Computed values

Q: What does r2SCAN+U+rVV10 give for O6 Pd1 V2 [Pbam] (NM calculation)?
A: The volume is 12.9 Å³/atom.

Task: estimate the r2SCAN+rVV10 result for Ba1 Be4 N4 Sr1 [P4/mbm].
Answer: volume 12.5 Å³/atom

Task: estimate the DFT (r2SCAN) result for Ba5 La1 P32 Th25 [P2/m].
Answer: volume 27.1 Å³/atom

Q: What does DFT (r2SCAN) give for Ag3 As4 Sr4 [P6_3/mmc]?
A: The volume is 26.4 Å³/atom.

Task: estimate the DFT (r2SCAN) result for aluminium arsenide [P4_2/mnm].
Answer: volume 24.0 Å³/atom
In the lab, AlAs (F-43m) shows a volume of 22.67 Å³/atom (diffraction).

Q: What does HSEsol give for Ag5 Al5 Be1 Te12 Zn1 [C2]?
A: The volume is 28.9 Å³/atom.

Task: estimate the DFT (r2SCAN) result for Ga1 In2 O5 Tl1 [Pnma].
Answer: volume 14.3 Å³/atom

Q: What does DFT (r2SCAN) give for Ac1 Ca1 Cu4 [Immm]?
A: The volume is 21.1 Å³/atom.

Task: estimate the DFT (r2SCAN) result for K2 Ni1 O4 Zn1 [P2/c].
Answer: volume 11.9 Å³/atom

Q: What does DFT (r2SCAN) give for Co1 Fe1 Mn1 Ti1 [F-43m]?
A: The volume is 12.5 Å³/atom.

Task: estimate the r2SCAN+rVV10 result for Ge4 K1 Ni4 Sc16 Te16 [P-6m2].
Answer: volume 26.4 Å³/atom

Q: What does DFT (r2SCAN) give for Al11 H2 K1 O18 [R-3m]?
A: The volume is 9.8 Å³/atom.